DFT results

Q: What does MACE-MPA-0 (machine-learned potential) give for Ge2Sb2SeTe4 in Cm (-4.5% biaxial strain in the (010) plane, other dimensions held)?
A: The energy relative to the unstrained structure is 17.35 meV per atom and the mean in-plane stress σ∥ (positive = tensile) is -2.650 GPa.

Task: estimate the PBEsol result for β-NiZn in Pm-3m.
Answer: average volume per atom 11 Å^3/atom
Measurements on it find a volume of 12.30 Å³/atom (diffraction).

Task: estimate the LDA result for ZnSe in P63mc.
Answer: average volume per atom 22 Å^3/atom
Experiment gives ZnSe (F-43m) a volume of 22.55 Å³/atom (diffraction).

Q: What does MACE-MPA-0+D3(BJ) (machine-learned potential) give for Ta2Mo2O11 in R-3m?
A: The frequency of the lowest Γ-point optical mode (negative values denote imaginary frequencies) is 40.82 cm⁻¹.

Q: What does WC give for LiMoP2O8 in P3 (remark: doubtful: it includes the strain energy of another functional's geometry)?
A: The ΔE relative to P21/c is 49.52 meV per atom.

Q: What does GLLB-SC give for YAl2N3 in Cmc21?
A: The calculated direct gap Eg,dir is 4.692 eV.

Task: estimate the rev-vdW-DF2 result for ZnGeO2 in C2/m (at 3 gigapascals).
Answer: calculated direct gap Eg,dir 1.523 eV

Q: What does MACE-MPA-0 (machine-learned potential) give for beta′-AgZn in Pm-3m?
A: The average volume per atom is 16 Å^3/atom.
Experiment gives it a volume of 15.72 Å³/atom (diffraction).

Q: What does PBEsol give for Si4C3Ge in Amm2 (uniaxial strain ∥ [010]: +2.4%)?
A: The D(E) averaged from about 0.2 eV below to about 0.2 eV above EF is 0.109 states/eV per atom, the energy relative to the unstrained structure is 4.373 meV per atom and the applied uniaxial stress (σ > 0 for tension) is 5.041 GPa.

Task: estimate the PBE+D3(BJ) result for VPtTe4 in P2/m (-3% biaxial strain in (001), no Poisson relaxation).
Answer: D(E) averaged from about 0.2 eV below to about 0.2 eV above EF 0.522 states/eV per atom, spin polarization around the Fermi energy 39.28 %, maximum local spin moment 1.556 μ_B and mean in-plane stress σ∥ (positive = tensile) -4.419 GPa

Q: What does PBEsol give for PbB2SiO6 in R-3?
A: The calculated band gap is 4.5 eV.

Q: What does PET-OMat-S (machine-learned potential) give for PtPd2NiGe4 in Pm (-2.25% biaxial strain in (001), no Poisson relaxation)?
A: The energy relative to the unstrained structure is 15.61 meV per atom and the mean in-plane stress σ∥ (positive = tensile) is -7.287 GPa.

Q: What does r²SCAN give for Pd2Cu2InSnBi2 in P3m1 (+1.12% shear strain between [1-100] and [0001])?
A: The mean NN distance is 2.685 angstrom, the d_min(Bi–first shell) is 2.750 angstrom and the maximum distance from Bi to its first-shell neighbors is 2.842 angstrom.

Task: estimate the PBEsol result for Si2GeO6 in C2 ((001) biaxial strain, ε = +3.6%).
Answer: effective mass of electrons 0.54 mₑ

Q: What does rev-vdW-DF2 give for In3Ga5Se6S2 in P3m1 ((0001) biaxial strain, ε = +2%)?
A: The calculated band gap is 0.2 eV.

Task: estimate the MACE-MPA-0 (machine-learned potential) result for Li4Mg2SiGeO8 in Pm.
Answer: VRH shear modulus G 46.43 GPa and Hill-averaged Young's modulus 118.0 GPa

Task: estimate the RPBE result for SnGe2SiO8 in P2/m.
Answer: hole effective mass mh* harmonically averaged over directions 1.460 mₑ

Task: estimate the HSE06 result for Ba2ZrTiO6 in Fm-3m.
Answer: calculated direct gap Eg,dir 3.889 eV

Task: estimate the PBEsol result for FeCoO2 in P3m1 (uniaxial strain ∥ [0001]: -1.5%) (remark: doubtful).
Answer: average strain perpendicular to the loading direction 0.514 %

Q: What does GLLB-SC give for Ge2SbAsTe5 in P3m1 ((0001) biaxial strain, ε = +0.75%)?
A: The calculated band gap is 0.3 eV.

Task: estimate the r²SCAN+D3(BJ) result for InB5N6 in P-62m (at 6 gigapascals) (remark: doubtful).
Answer: hole effective mass mh* harmonically averaged over directions 0.724 mₑ

Q: What does BLYP give for TaTiSi2 in Cmmm?
A: The average volume per atom is 16 Å^3/atom.

Q: What does GFN1-xTB (tight binding) give for W3MoSe8 in Pmm2?
A: The effective mass of electrons is 0.68 mₑ.

Task: estimate the PBE result for Fe2Co2Ni in R3m (-4.5% biaxial strain in the (0001) plane).
Answer: D(E) averaged from about 0.2 eV below to about 0.2 eV above EF 1.124 states/eV per atom, spin polarization around the Fermi energy -20.01 %, maximum local spin moment 2.100 μ_B, energy relative to the unstrained structure 64.79 meV per atom and mean in-plane stress σ∥ (positive = tensile) -21.46 GPa

Q: What does LDA+SOC give for Ga2TeSe in Cm (+1.5% shear strain between [100] and [010])?
A: The D(E) averaged from about 0.2 eV below to about 0.2 eV above EF is 0.023 states/eV per atom.

Task: estimate the CHGNet 0.3.0 (machine-learned potential) result for Li3Fe3TeO8 in R-3m (under uniaxial strain of +1.6% in the [0001] direction, other dimensions fixed).
Answer: energy relative to the unstrained structure 0.621 meV per atom and applied uniaxial stress (σ > 0 for tension) 1.190 GPa

Task: estimate the MACE-MPA-0 (machine-learned potential) result for WTeO6 in Fm-3m.
Answer: average volume per atom 14 Å^3/atom

Task: estimate the LDA result for NaMoS3 in Pm-3m.
Answer: unit-cell edge length a 4.659 angstrom, ρ 3.532 g cm⁻³, mean NN distance 2.523 angstrom, d_min(S–first shell) 2.330 angstrom and maximum distance from S to its first-shell neighbors 2.330 angstrom

Task: estimate the SevenNet-0 (machine-learned potential) result for In2GaAlO6 in P-6m2.
Answer: average volume per atom 12 Å^3/atom

Task: estimate the WC result for Sn2Mg3As2O2 in I4/mmm.
Answer: bulk elastic modulus 67 GPa

Q: What does BLYP give for AlNb3 in R-3m?
A: The D(E) averaged from about 0.2 eV below to about 0.2 eV above EF is 0.812 states/eV per atom and the average Fermi velocity is 4.540 10⁵ m/s.

Task: estimate the r²SCAN result for GaAlN2 in P3m1 (uniaxial strain ∥ [0001]: +1%).
Answer: average volume per atom 11 Å^3/atom